Simulation summary

[r2SCAN+rVV10] Ti(NO3)4 (P21/c, monoclinic): volume = 12.2 Å³ per atom; vs experiment: volume = 13.18 Å³/atom (diffraction)
[r2SCAN] NiPtSi2 (P21/m, monoclinic): calculated density = 9.51 g/cm^3, ΔE vs. competing phases = -7 meV per atom, cohesive energy per atom = 5.51 eV atom⁻¹, density of states at the Fermi level = 0.34 per eV per atom